According to PBEsol, cubic Ru-Fe-Sn compound Ru2FeSn (No. 225) (biaxially strained by -2.4% in the (001) plane) has a volume per atom of 14 Å3/atom. In experiments on unstrained Ru2FeSn (Fm-3m), the volume is 14.91 Å³/atom (diffraction).
According to PBEsol, trigonal PbSiGe2 (No. 156) (biaxially strained by -0.8% in the (0001) plane) has a volume per atom of 26 Å3/atom.
At the r²SCAN+D3(BJ)-ATM level, monoclinic niobium pentachloride (NbCl5) (No. 14) shows a volume per atom of 30 Å3/atom. Experimentally, NbCl5 (P21/c) has a volume of 26.72 Å³/atom (diffraction).
At the revPBE level, hexagonal Au-In compound Au2In (No. 194) shows a volume per atom of 20 Å3/atom.
According to EAM (force field), WMoCo6 (P-6m2) (at 2.5 GPa) has a volume per atom of 12 Å3/atom.
According to r2SCAN, orthorhombic TaTi3Si4 (tantalum titanium silicide) (No. 47) has a volume per atom of 15 Å3/atom.
According to PET-OMAD-S (machine-learned potential), orthorhombic In3Sb (indium antimonide) (No. 25) (biaxially strained by -2.4% in the (100) plane) (remark: doubtful: it relaxed to a cell whose proportions differ from the given one's by over 8%) has a volume per atom of 26 Å3/atom.
According to vdW-DF-cx, cubic lithia (Li2O) (No. 224) has a volume per atom of 13 Å3/atom. Experimentally, Li2O (Fm-3m) has a volume of 8.18 Å³/atom (diffraction).